Calculated properties

* C11b Cr₂Al, uniaxial [001] strain of +1.5%, laterally clamped: DFT (r2SCAN) mean distance to the closest neighbouring atom 2.450 angstrom, minimum distance from Al to its nearest neighbors 2.634 angstrom, maximum distance from Al to its first-shell neighbors 2.929 angstrom
* Cs₃SO₄Br (space group P-43m, #215): DFT (r2SCAN) conduction-band effective mass 0.49 m0
* Ag₆Bi₂SC₄O₁₆ (space group Fd-3, #203), constrained to the Na₆Bi₂SC₄O₁₆ lattice: hybrid DFT (HSE06) computed VBM–CBM gap 0.0 eV
* Sr₂Ca₃Ni₂ (space group C2/m, #12): DFT-PBEsol density of states within about 0.2 eV of the Fermi energy 0.509 states/eV per atom, Hill shear modulus 13.04 GPa, E_VRH 33.34 GPa, Voigt-Reuss-Hill Poisson ratio ν_VRH 0.279, vL (polycrystal) 3.599 km s⁻¹, transverse wave speed cT in a polycrystalline solid 1.993 km s⁻¹
* Rb2MgZnF6 (space group Fm-3m): PET-MAD-S 1.6 (machine-learned potential) lowest zone-center optical phonon frequency (negative if imaginary) 116.2 cm^-1
* CuAgGa₄As₂Te₄ (space group C222, #21), under 4 GPa pressure: DFT (r2SCAN) computed VBM–CBM gap 0.5 eV
* Nb₄Ag (space group I4/m, #87): SevenNet-l3i5 (machine-learned potential) compression modulus 142 GPa
* Rh₃Li₂ (space group R-3m, #166): optPBE-vdW mean atomic volume 15 A^3/atom
* Mn₅Pt (space group P-62m, #189): DFT (r2SCAN) c33 573.3 GPa, c44 148.4 GPa, Voigt-Reuss-Hill Poisson ratio ν_VRH 0.312, vL (polycrystal) 6.462 km s⁻¹, transverse wave speed cT in a polycrystalline solid 3.377 km s⁻¹, Debye characteristic temperature from elastic data 502.6 K
* digallium pentatelluride (space group I4/m, #87), ε_[100] = +2%, uniaxial: MS-PBEl computed VBM–CBM gap 1.2 eV [observed: Ga2Te5 (I4/m): smallest direct gap 1.36 eV (film, optical absorption corrected for scattering)]
* W₂Ru₃Ni (space group Cm, #8): hybrid DFT (HSE06) E_f 0.2 eV atom⁻¹
* GeBrF₃ (space group Cmc2₁, #36), under 3 GPa pressure: DFT (LDA) mean atomic volume 16 A^3/atom
* PdGaF₆ (space group P-1, #2): DFT-PBEsol E_f -1.9 eV atom⁻¹
* BaHfV₂O₈ (space group P-3m1, #164): DFT (r2SCAN) c33 105.6 GPa, c44 30.13 GPa, Voigt-Reuss-Hill Poisson ratio ν_VRH 0.315, vL (polycrystal) 5.098 km s⁻¹, transverse wave speed cT in a polycrystalline solid 2.650 km s⁻¹, Debye characteristic temperature from elastic data 346.5 K
* CoPtAgAl₃ (space group I4/mmm, #139): DFT-PBEsol transverse wave speed cT in a polycrystalline solid 2.290 km s⁻¹, Debye characteristic temperature from elastic data 318.9 K
* Te₂PtS₆ (space group C2/m, #12), uniaxial [010] strain of +1.5%, laterally clamped: HSE06+D3 computed minimum direct band gap 1.533 eV, strain energy Es 1.992 meV atom⁻¹, uniaxial stress (tension positive) 1.871 GPa